Simulation summary

* Al2Ca2Zn5 [P4/mmm], constrained to the Ca2Ag5Al2 lattice: optB88-vdW computed bandgap energy 0.00 eV
* CsCl-type RuV, under 16 GPa: HISS computed bandgap energy 0.00 eV [experiment: RuV (CsCl type, Pm-3m) at ambient pressure: band gap = 0 eV (a metal, no gap)]
* RbLuS2 [P63/mmc]: HSE06 computed bandgap energy 3.38 eV [experiment: RbLuS2 (R-3m): band gap = 4.0 eV (doped, band edge in photoluminescence excitation)]
* F3O3Tl3W [R3], under 8 GPa: HSE06 computed bandgap energy 3.53 eV
* calcium carbonate [R32]: HSE06 computed bandgap energy 6.98 eV
* silicon dioxide [Pnma]: HSE06 computed bandgap energy 7.35 eV [experiment: SiO2 (amorphous, fused silica): band gap = 9.0 eV (298 K)]
* Ir5Au [Cmmm], -1% biaxial strain in the (100) plane: r2SCAN computed bandgap energy 0.00 eV
* In4PbPd6Sn [C2/m]: r²SCAN+rVV10 computed bandgap energy 0.00 eV
* Al9CuRh5 [R3], under 9 GPa: PBEsol computed bandgap energy 0.00 eV
* C10H4Cl4N2O2 [C2/c]: r2SCAN computed bandgap energy 2.91 eV
* Ag3Fr4NaS4 [C2/m]: r2SCAN computed bandgap energy 1.99 eV
* NbNiPt [Pma2]: HISS computed bandgap energy 0.00 eV
* O5Rb4W [I4]: PBEsol computed bandgap energy 2.98 eV
* PtHgF6 [R-3], +1.6% uniaxial strain along [0001]: DD-RSH-CAM computed bandgap energy 6.09 eV
* AlGaRh2Zr2 [P-6m2]: HSE06 computed bandgap energy 0.00 eV
* CGe7 [Pm]: optB88-vdW computed bandgap energy 0.00 eV
* cubic perovskite F3NiTl: PBEsol computed bandgap energy 1.03 eV
* AlIrMnNi [Pmmm]: HSE06 (remark: doubtful: it relaxed to a cell whose proportions differ from the given one's by over 8%) computed bandgap energy 0.00 eV
* Zr4NbN4 [I4/m]: r²SCAN+SOC computed bandgap energy 0.00 eV
* calcium metavanadate [C2/m], +2.4% biaxial strain parallel to (001): vdW-DF2 computed bandgap energy 2.72 eV
* CrSb2Ti6 [Amm2], ε_[001] = +1%, uniaxial: OFR2 computed bandgap energy 0.00 eV
* IrRuY [Imma], -3.6% biaxial strain parallel to (001): r2SCAN computed bandgap energy 0.00 eV
* Ni7Zn3 [C2/m], alternating spin-up and spin-down (010) planes: HSE06 computed bandgap energy 0.00 eV
* Fe2MnSi3 [Cmmm]: PBEsol+DMFT computed bandgap energy 0.00 eV